DFT results

Within band alignment (HSE06, as a correction to r2SCAN+rVV10), the orthorhombic In2O3(100) surface (No. 60) (remark: about 1.4 eV more on a face of like energy) is found to have an Ev(CdTe) − Ev (HSE06, lowest-energy facet) of 1.22 eV.
Within PBE0, tetragonal O32SeSi7Zr8 (No. 82) (nonmagnetic calculation) is found to have a calculated energy gap of 3.76 eV.
tetragonal ErFS (No. 129) was studied in r2SCAN+rVV10, where its bulk modulus K equals 126 GPa.
the rock-salt LaSb(100) surface (No. 225) was studied in r2SCAN+rVV10, where its E_vac − EF equals 3.92 eV.
monoclinic Ga2S3 (No. 15) was studied in r²SCAN, where its average volume per atom equals 19.4 Å³ per atom. When Ga2S3 (Cc) is measured, the volume is 21.34 Å³/atom (294 K, diffraction).
rhombohedral InMg3Y4 (No. 166) was studied in r²SCAN, where its surface energy of the most stable facet and termination equals 0.95 J m⁻² and its Φ (lowest-energy face, lowest-energy termination) equals 3.47 eV.
Within r2SCAN+U, ilmenite-type CoMnO3 is found to have a bulk modulus K of 194 GPa.
Within HSE, triclinic C7OS8Y16 (No. 2) (nonmagnetic calculation) is found to have a ΔEf of -1.62 eV atom⁻¹.
Within r2SCAN+rVV10, the (100) surface of BiBO3 (P21/c) is found to have a surface energy σ of 0.38 J m⁻².
the rhombohedral As3Cd4K(10-14) surface (No. 166) was studied in the study of adsorption in HSE06+D4 (starting from r2SCAN's structures), where its ΔE_ads(CO) at the HSE06-D4 level equals -0.20 eV.
Within rev-vdW-DF2, rhombohedral SbSe3Y (No. 160) is found to have a ΔEf of -1.06 eV atom⁻¹.
Within r²SCAN, Fe6SiB2 (Immm) is found to have a maximum local magnetic moment of 2.53 μB, a saturation magnetization of 1.76 T, a magnitude of the spin polarization at the Fermi level of 39 % and a magnetic energy difference ΔE = E_other − EFM (lowest-energy other order) of 95 meV per magnetic atom.